Calculated properties

- strontium magnesium fluoride (SrMgF4) (P21, monoclinic): BLYP volume 14.2 Å³ per atom [observed: volume = 13.31 Å³/atom (298 K, diffraction)]